trigonal Mg$_{2}$SiO$_{4}$ (magnesium orthosilicate) (P$\bar{3}$m1), N$_{\mathrm{O}}$ center (site 2 of 2), 1 in 24 by DFT-PBEsol -> lattice parameter along the a axis 5.958 angstrom, c lattice constant 4.808 angstrom, d$_{avg}$ (doped site to nearest atom) 1.738 angstrom, relative variation of the volume per atom 0.583 %
Mn2CoAu (P4/mmm) by DFT-PBEsol (remark: not the ground state) -> cell volume per atom 13.5 A^3/atom
Si3Sn (P-4m2), Ga substituting for Si (next to 4 Si), under +1.6% of biaxial strain in the (001) plane, 1 in 24 by DFT-PBE -> lattice parameter along the a axis 4.128 angstrom, c lattice constant 5.738 angstrom, avg. dopant–NN distance (4 neighbors) 2.479 angstrom, relative variation of the volume per atom 0.311 %
SiO2 (Pna21) by DFT (LDA) -> calculated lowest direct band-gap energy E$_{dir}$ 6.862 eV [expt.: SiO2 (P42/mnm): optical gap 8.75 eV (single crystal, 290 K, optical absorption threshold)]
ScAlN2 (P4/mmm), (110) surface, 6.5 Å film by DFT-r2SCAN (remark: doubtful: it includes the strain energy of another functional's geometry) -> surface formation energy 1.17 J/m²
Zn2Sn2GeO8 (C2/m) by DFT-PBEsol -> lattice parameter along the a axis 11.10 angstrom, b-axis length 3.119 angstrom, c lattice constant 10.41 angstrom, crystal density 5.584 g cm⁻³, average nearest-neighbour interatomic distance 1.944 angstrom, lattice parameter β (conventional cell) 110.1 deg
ilmenite-type lithium niobate, neutral Nb$_{\mathrm{i}}$ center, 40-atom cell, from the pure elements by WC (remark: doubtful: it includes the strain energy of another functional's geometry) -> defect formation enthalpy ΔH$_{f}$ 1.84 eV
LuScNi2Sb2 (R3m), (11-20) surface, 6.5 Å film by DFT-r2SCAN -> work function Φ 3.88 eV
(001)-oriented monoclinic LiAg$_{2}$ surface (P2/m), 20.2 Å film by PBE+D3 -> electronic density of states near the Fermi level (within about 0.2 eV) 0.304 states/eV per atom
Mg3Ag5 (C222) by EAM (force field) (remark: doubtful: it relaxed to a cell whose proportions differ from the given one's by over 8%) -> isotropic shear modulus μ (Hill approximation) 18.23 GPa, E$_{VRH}$ 50.52 GPa, ω$_{max}$(Γ) of the simulation cell 322.4 cm^-1, ν (Hill average) 0.386, v$_{L}$ (polycrystal) 3.805 km/s, transverse sound velocity v$_{t}$ of the polycrystalline aggregate 1.642 km/s
ε-TiH2 (I4/mmm), (101) surface, 7.6 Å film by DFT-PBEsol -> calculated energy band gap 0.00 eV [expt.: bulk TiH2 (phase not stated): band gap 0 eV (a metal, no gap)]
(100)-oriented tetragonal SrAl$_{4}$ surface (I4/mmm), 6.6 Å film by DFT-PBE (remark: doubtful) -> electronic density of states near the Fermi level (within about 0.2 eV) 0.559 states/eV per atom
monoclinic Sc$_{2}$InAlN$_{4}$ (P2/m) by DFT-PBE -> lattice parameter along the a axis 5.401 angstrom, b-axis length 3.186 angstrom, c lattice constant 5.516 angstrom
monoclinic ZrGe$_{2}$Si$_{3}$N$_{8}$ (C2/m) by rSCAN (remark: doubtful: it includes the strain energy of another functional's geometry) -> ΔH$_{mix}$ relative to Ge$_{3}$Si$_{3}$N$_{8}$ (R$\bar{3}$m) and Zr$_{3}$Si$_{3}$N$_{8}$ (R$\bar{3}$m) 71.28 meV atom⁻¹
orthorhombic germanium monosulfide (Pnma) by DFT (LDA) -> cell volume per atom 18.9 A^3/atom [expt.: volume 20.54 Å³/atom (diffraction)]
rhombohedral Sb$_{2}$MnFeO$_{6}$ (R3) by DFT (LDA) (remark: not the ground state) -> largest local magnetic moment (spin contribution) 3.624 μ_B
Ga2AlN3 (P63mc) by HSEsol -> calculated widest DOS gap near the Fermi level E$_{F}$ 3.777 eV, calculated electronic gap between occupied and empty levels 3.777 eV [expt.: Ga2AlN3 (alloy, P63mc): band gap 4.09 eV (film, photoluminescence peak)]
(10$\bar{1}$0)-oriented dhcp cobalt surface (P6$_{3}$/mmc), 8.6 Å film by DFT-r2SCAN -> magnetization M 1.81 μB/atom
CsCl-type GdCd (Pm-3m) by DFT-PBEsol -> lattice parameter along the a axis 3.712 angstrom, crystal density 8.755 g cm⁻³, average nearest-neighbour interatomic distance 3.215 angstrom, shortest nearest-neighbor distance 3.215 angstrom [expt.: a = 3.748 Å (CsCl type, 298 K)]
Zr2HfTiO8 (P1) by DFT-r2SCAN -> ΔH$_{mix}$ relative to ZrTiO$_{4}$ (Pc) and ZrHfO$_{4}$ (Pc) 14.48 meV atom⁻¹
(110)-oriented tetragonal CoCu$_{2}$Ti surface (P4mm), 8.6 Å film by DFT-PBEsol -> work function Φ 4.61 eV
tetragonal Lu$_{2}$VAsO$_{8}$ (I$\bar{4}$m2) by PET-OMat-S (machine-learned potential) -> isotropic shear modulus μ (Hill approximation) 57.70 GPa, E$_{VRH}$ 151.7 GPa, ω$_{max}$(Γ) of the simulation cell 878.4 cm^-1, ΔH$_{mix}$ relative to LuAsO$_{4}$ (I41/amd) and LuVO$_{4}$ (I41/amd) -0.436 meV atom⁻¹, ν (Hill average) 0.315, v$_{L}$ (polycrystal) 5.753 km/s
rhombohedral Ba$_{2}$N (dibarium nitride) (R$\bar{3}$m) by optB86b-vdW (remark: doubtful: it includes the strain energy of another functional's geometry) -> heat of formation -0.62 eV/atom
hexagonal Ta$_{2}$WN$_{3}$ (P$\bar{6}$2m) by DFT-PBEsol -> bulk modulus B$_{0}$ 343 GPa